First-principles data

With CHGNet 0.3.0 (machine-learned potential), we obtain for Fe3Sn (space group P63/mmc) an average volume per atom of 14.2 Å³ per atom. Measurements on it find a volume of 13.98 Å³/atom (diffraction).